DFT results

## orthorhombic TaTi3C2Al2 (Pmm2)
PET-OMat-S (machine-learned potential) results
shear modulus (VRH average): 55.67 GPa
Hill-averaged Young's modulus: 145.9 GPa
νH: 0.310
longitudinal sound speed in the polycrystalline material: 6.017 km/s
transverse acoustic velocity vT in polycrystalline form: 3.154 km/s
elastic Debye temperature θD: 426.5 K

## hexagonal Sn3Pd2 (P63/mmc)
rev-vdW-DF2 results
heat of formation: -0.33 eV per atom

## monoclinic C14H4S12 (P21)
HSE06+D3 results
unit-cell parameter a: 6.482 Å
unit-cell parameter b: 18.22 Å
unit-cell edge length c: 9.023 Å
density ρ: 1.840 g/cm3
mean distance to the closest neighbouring atom: 1.432 Å
β (conventional cell): 109.4 deg

## Co2Pt7 (P-31m), on the lattice of Rh2Pt7
hybrid DFT (HSE06) results
near-Fermi-level density of states (DOS, window half-width ≈ 0.2 eV): 0.459 states/eV per atom
spin polarization near EF: -24.18 %
max. atomic spin moment ms: 2.476 Bohr magnetons

## orthorhombic InPt6Ge (Fmmm)
WC results
remark: doubtful: it includes the strain energy of another functional's geometry
heat of formation: -0.15 eV per atom

## trigonal ZrSiC2 (P3m1), (0001)-plane biaxial strain: +1.5%, cell clamped out of plane
DFT (LDA) results
calculated energy band gap: 0.39 eV

## rhombohedral Mo3NbTa2 (R-3m), in the Hf2NbMo3 lattice
PET-MAD-S 1.6 (machine-learned potential) results
elastic constant C44: 58.05 GPa
νH: 0.357
longitudinal sound speed in the polycrystalline material: 4.962 km/s
transverse acoustic velocity vT in polycrystalline form: 2.337 km/s
elastic Debye temperature θD: 296.9 K

## trigonal Al2Li3PdZr2 (P3m1)
hybrid DFT (HSE06) results
remark: doubtful: this method may have relaxed the cell to another structure than the given one
near-Fermi-level density of states (DOS, window half-width ≈ 0.2 eV): 0.294 states/eV per atom

## Ba2GeS3 (C2/c), on the lattice of Sr2GeS3
HSE03 results
calculated energy band gap: 2.06 eV

## orthorhombic TaLaO4 (Cmc21), -3% strain applied along the [100] axis
DFT (PBEsol) results
remark: doubtful
hole effective mass (harmonic mean over directions): 2.284 m0

## rhombohedral SnIn2Ag2Sb (R3m)
MACE-MPA-0 (machine-learned potential) results
elastic constant C44: 12.74 GPa
νH: 0.410
longitudinal sound speed in the polycrystalline material: 2.850 km/s
transverse acoustic velocity vT in polycrystalline form: 1.112 km/s
elastic Debye temperature θD: 126.3 K

## tetragonal InPd6Cr (P4/mmm), +0.5% strain applied along the [100] axis
DFT (r2SCAN) results
near-Fermi-level density of states (DOS, window half-width ≈ 0.4 eV): 0.817 states/eV per atom
max. atomic spin moment ms: 3.387 Bohr magnetons

## tetragonal Sn2PbCaO6 (P4/mmm)
DFT (r2SCAN) results
structural energy difference relative to the Pmm2 form: 18.09 meV atom⁻¹

## monoclinic Al5Cu2NiRh2 (Cm)
hybrid DFT (HSE06) results
heat of formation: -0.65 eV per atom

## ferrocene (C10H10Fe) (P21/c), at a pressure of 2 GPa
rVV10 results
remark: without LO-TO splitting
maximum zone-center phonon frequency (no LO-TO splitting): 3193 cm-1
experiment: C10H10Fe (P21/c) at ambient pressure: highest zone-centre phonon = 3105 cm⁻¹ (powder, 295 K, FTIR in KBr pellet)

## trigonal GaNiCo8Ti2 (P3m1)
MACE-MPA-0 (machine-learned potential) results
frequency of the lowest Γ-point optical mode (negative values denote imaginary frequencies): 45.05 cm-1

## trigonal Pt4NbSe8Te2 (P3m1), biaxial ε∥ = +0.8%, (0001) plane
optB88-vdW results
near-Fermi-level density of states (DOS, window half-width ≈ 0.4 eV): 0.342 states/eV per atom

## Cu6Hf2ZrAs6 (P-31m)
DFT (PBEsol) results
heat of formation: -0.45 eV per atom

## tetragonal Al3Rh4Mg (I41/amd)
DFT (r2SCAN) results
density ρ: 7.974 g/cm3
mean distance to the closest neighbouring atom: 2.580 Å
unit-cell parameter a: 5.996 Å
unit-cell edge length c: 11.98 Å

## tetragonal Al4Fe3 (I4/mmm)
r2SCAN+SOC results
net spin moment: 0.83 μ_B/atom

## ZrAu3 (Pmmn), -1.5% biaxial strain in the (010) plane
MACE-MPA-0 (machine-learned potential) results
atomic volume: 18.6 Å3/atom

## trigonal Pt7Au2 (P-31m), in the Ru2Pt7 lattice
r2SCAN+rVV10 results
near-Fermi-level density of states (DOS, window half-width ≈ 0.2 eV): 1.160 states/eV per atom

## hexagonal Au2Sr (P6/mmm)
DFT (r2SCAN) results
mean distance to the closest neighbouring atom: 2.952 Å
unit-cell parameter a: 4.751 Å
unit-cell edge length c: 3.919 Å
average distance from the Sr site to its 12 nearest neighbors: 3.371 Å

## Fe4Ir2GaGe (P-4m2)
DFT (PBEsol) results
atomic volume: 12.5 Å3/atom